{"formula": "Cu2GaBi", "sg": "P-6m2", "case": "Ge substituting for Bi, 1 in 8", "xc": "PET-OMat-S (machine-learned potential)", "substitutional energy [eV]": -0.23}
{"formula": "NbWMo2S8", "sg": "Pmm2", "case": "neutral Mo vacancy (site 1 of 2), 24-atom cell", "xc": "rev-vdW-DF2", "remark": "doubtful: the cell, or its vacuum, may be too small for this result", "mean radial shift ⟨Δr⟩ of the defect's first neighbours (negative if inward) [angstrom]": 0.105, "maximum host-atom displacement [angstrom]": 0.617}
{"formula": "NbRu3Al2", "sg": "Cmmm", "case": "neutral Ru_Nb center, 24-atom cell", "xc": "DFT (PBEsol)", "mean radial shift ⟨Δr⟩ of the defect's first neighbours (negative if inward) [angstrom]": 0.003, "maximum host-atom displacement [angstrom]": 0.070}
{"formula": "AlNO4", "sg": "I-4", "case": "(100) face, 9.2 Å film", "xc": "PBE+D3", "theoretical lowest direct bandgap [eV]": 2.823}
{"formula": "Ge4TeSe3", "sg": "R3m", "experiment": "Ge4TeSe3 (alloy, P63mc): bulk modulus = 20 GPa (synchrotron powder XRD in a diamond anvil cell)", "xc": "DFT (PBEsol)", "bulk modulus B_0 [GPa]": 46}
{"formula": "GeSi5", "sg": "Imm2", "case": "(010) face, 11.6 Å film, hydrogen-capped", "xc": "WC", "EA [eV]": 3.66}
{"formula": "Rb2O6IBr", "sg": "R3m", "xc": "WC", "ΔH_f [eV per atom]": -0.95}
{"formula": "CoCu", "sg": "P-6m2", "case": "(11-20) face, 6.2 Å film", "xc": "DFT (PBEsol)", "mean density of states in a window of roughly ±0.2 eV centred on E_F [states/eV per atom]": 1.087, "spin polarization near the Fermi level [%]": -73.79, "largest local magnetic moment (spin contribution) [μB]": 1.853}